Computed values

DFT-PBEsol run on CaNiGa₆ (space group P4/mmm), in the unit cell of CaAuGa₆ finished: mean distance to the nearest neighbour = 2.636 Å, mean distance from the Ni site to its 8 nearest neighbours = 2.559 Å
r²SCAN+SOC run on Ca₄PNBr₂ (space group P2/m) finished: volume = 24 Å³ per atom
DFT (r2SCAN) run on SrGaPO (space group P3m1) finished: electron effective mass = 0.30 electron masses
MACE-MPA-0 (machine-learned potential) run on SrLuAgSe₃ (space group Cmcm) finished: bulk modulus = 44 GPa
SevenNet-l3i5 (machine-learned potential) run on KNi2Se2 (space group I4/mmm) finished: volume = 20 Å³ per atom; vs observed: volume 20.49 Å³/atom (diffraction)
DFT-PBEsol run on RuPt₃ (space group I4/mmm), in the unit cell of RuIr₃ finished: density of states within about 0.2 eV of the Fermi level = 1.201 states/eV per atom, mean Fermi velocity = 3.967 10⁵ m/s, Drude plasma energy (mean over directions) = 6.806 eV, Drude plasma energy (in the basal plane) = 7.456 eV, Drude plasma energy (along c) = 5.271 eV, resistivity times mean free path, ρλ (mean over directions) = 5.494 10⁻¹⁶ Ω m²
DFT (r2SCAN) run on Be₂ZnSSe₂ (space group Cmc2₁) finished: static dielectric constant = 8
BEEF-vdW run on HfRu₂In (space group Immm) finished: volume = 17 Å³ per atom